Computed values

crystal; symmetry; system; theory; remark; result; experimental value
monoclinic LaSe2 (lanthanum selenide); C2/m; point defect Sb_Se (next to 4 La and 1 Se), 1 in 16; DFT-PBEsol; -; "theoretical largest gap near EF 0.799 eV; theoretical E_LUMO − E_HOMO 0.000 eV"; LaSe2 (P21/c): band gap = 1.06 eV (film, optical transmission)
(100) tetragonal Mg-Zr-Rh compound MgZrRh surface; P4/nmm; 16.2 Å film; DFT (r2SCAN); -; surface energy per unit area 1.89 J m-2; -
(100) tetragonal Mg-Hf-Zn compound MgHfZn surface; P4/nmm; 8.0 Å film; BEEF-vdW; -; DOS within ~0.2 eV of EF 0.735 states/eV per atom; -
Ca2Pd3Al4Ge; P-4m2; Y substituting for Ca, 1 in 8; r2SCAN+rVV10+SOC; doubtful: it includes the strain energy of another functional's geometry; energy of substitution -0.60 eV; -
monoclinic Cr2TiO4 (chromium titanium oxide); C2/c; point defect V_O^×, 28-atom cell; DFT-PBEsol; -; "total spin moment per cell 0.000 Bohr magnetons; maximum local spin moment 2.884 Bohr magnetons"; -
(11-20) trigonal ZrLaSbO6 surface; P312; 5.4 Å film; hybrid DFT (HSE06); -; theoretical minimum direct band gap 4.342 eV; -
LiLuC2O6; R-3; Pb substituting for Lu, 1 in 4; DD-RSH-CAM; -; "theoretical largest gap near EF 4.966 eV; theoretical E_LUMO − E_HOMO 2.844 eV; total spin moment per cell 1 Bohr magnetons; maximum local spin moment 0.352 Bohr magnetons"; -
monoclinic Mg5Zn3O8 (magnesium zinc oxide); P2/m; point defect Ca_Mg (site 2 of 3), 1 in 10; PET-OMat-S (machine-learned potential); -; energy of substitution 0.14 eV; -
SrMg2Zn9; C2/m; neutral Zn vacancy (site 1 of 3), 36-atom cell; DFT (r2SCAN); -; "average displacement of first-nearest-neighbor atoms away from the defect site -0.089 angstrom; maximum change in position of a host atom 0.090 angstrom"; -
TlF; Pmmn; -; WC; doubtful: it includes the strain energy of another functional's geometry; formation enthalpy -1.70 eV per atom; TlF (orthorhombic, Pbcm): formation enthalpy = -327 kJ/mol (298 K)
(11-20) trigonal Nb-W-Mo compound Nb2W3Mo4 surface; P-3m1; 4.5 Å film; DFT-PBEsol; -; DOS within ~0.2 eV of EF 0.987 states/eV per atom; -
tetragonal MnSi2 (manganese silicide); I4/mmm; -; PBEsol+DMFT; -; "largest paramagnetic-state d-shell local moment at long times 0.813 Bohr magnetons; largest instantaneous d-electron local moment 1.931 Bohr magnetons; quasiparticle mass enhancement 2.781"; -